formula	symmetry	system	theory	calculated band gap [eV]	observed
ordered AgBr₀.₇₅Cl₀.₂₅	Pm3̄m	-	HSE06	2.00	-
Cd2SSe	R-3m	(11-20) surface, 6.0 Å film	LDA	0.00	-
CdI2-type hafnium(IV) sulfide	-	2D slab, number of layers: 4	HSE06@PBE	1.99	HfS2 (P-3m1): band gap = 1.96 eV (n-type)
stishovite (silicon(IV) oxide)	P4₂/mnm	(100) surface plane, 10.6 Å thick	r2SCAN	5.62	bulk SiO2 (P42/mnm): optical gap = 8.75 eV (single crystal, 290 K, optical absorption threshold)
ferroelectric LiNbO3	R3c	(11-20) surface, 7.7 Å film	HSE06@PBE	4.85	bulk LiNbO3 (R3c): optical gap = 3.8 eV (optical absorption)
indium monoantimonide (InSb)	-	film, in (110) orientation,, slab thickness of about 9 Å	HSE06@PBE	1.16	-
Ga₂AlAs₃ (112̄0) surface	P3m1	4.0 Å thick	HSE06	2.36	-
aluminium nitride (AlN)	F4̄3m	(110) surface plane, 4.7 Å thick	HSE06	2.76	bulk AlN (zincblende, F-43m): band gap = 5.34 eV
SiH	P3̄m1	2D slab, number of layers: 4	r2SCAN+rVV10	2.28	-
boron nitride (BN)	-	film, in (110) orientation,, thickness of about 9 Å, with substitution of the outermost B by Al	HSE06@PBE	1.39	-
TaPbSe₂	P6̄m2	-	LDA	0.00	band gap = 0 eV (a metal, no gap)
RhCu (112̄0) surface	P6̄m2	4.0 Å thick	PBE	0.00	-